Formula  Space group  Case  Theory  Remark  Result  measured
Ca8Te3SeH8  C2/m, #12  -  PET-OMat-S (machine-learned potential)  -  wavenumber of the lowest-lying optical phonon at the Brillouin zone centre (negative if imaginary) 49.27 cm^-1  -
PbMn2F6  P-31m, #162  -  r2SCAN+rVV10  doubtful  harmonic mean of the directional hole effective masses 3.087 m₀  -
NiAgCu6  Pmm2, #25  +2% biaxial strain in the (010) plane, other dimensions held  PBEsol  -  electronic DOS in a window of about ±0.2 eV centered on the Fermi energy 0.412 states/eV per atom; strain energy 10.88 meV atom⁻¹; ⟨σ_∥⟩ (tension positive) 6.878 GPa  -
Ag4SeO5  I4/m, #87  on the lattice of Ag4TeO5  SG4  -  electronic DOS in a window of about ±0.2 eV centered on the Fermi energy 0.379 states/eV per atom  -
Mg2TiO4  Imma, #74  -2.4% biaxial strain in the (010) plane, other dimensions held  r2SCAN0  -  computed E_gap 6.22 eV  -
ordered Mo0.5W0.5N2  P-6m2, #187  +1% biaxial strain in the (11-20) plane  PBEsol+DMFT  -  computed E_gap 1.20 eV  -
GeSi7C2  Imm2  at 3 GPa  PBEsol  -  longest center-to-vertex distance in the C coordination polyhedron 1.926 angstrom; ΔV/V -9.966 %  -
Mo5Pt3Ni2  Cm, #8  at 10 GPa  PBEsol  -  computed E_gap 0.00 eV  -
InAl5As3Bi3  P3m1, #156  on the lattice of InAl5As3Sb3  PBEsol  -  elastic constant C44 23.49 GPa; VRH Poisson's ratio 0.317; polycrystalline longitudinal elastic wave velocity v_l 4.154 km s⁻¹; speed of sound (shear waves, polycrystal) 2.151 km s⁻¹; Debye temperature from elastic constants 239.1 K  -
KCdCO3F  P-6m2, #187  at 1.5 GPa  LDA  -  computed minimum vertical band gap 1.833 eV  KCdCO3F (P-6m2) at ambient pressure: optical gap = 5.11 eV (powder, diffuse reflectance)
Pb2ZnS3  Immm, #71  -  r2SCAN  -  conduction-band effective mass 0.25 m₀  -
Mg7MnO8  P4/mmm  +1% uniaxial strain along [110]  TASK  -  net magnetization 0.31 Bohr magnetons per atom  -
FeNi2B  Pnma  +0.5% biaxial strain in the (001) plane  SevenNet-0 (machine-learned potential)  -  strain energy 0.336 meV atom⁻¹; ⟨σ_∥⟩ (tension positive) 1.105 GPa  -
CaCo2Si2  I4/mmm, #139  -  PBEsol+DMFT  -  computed E_gap 0.00 eV  -
C6N4  P21/c, #14  -  HSE06+D3  -  computed minimum vertical band gap 3.307 eV  -
SrGa2P2  P63/mmc  -  HSE06+BSE  -  median optical transition energy 3.723 eV  -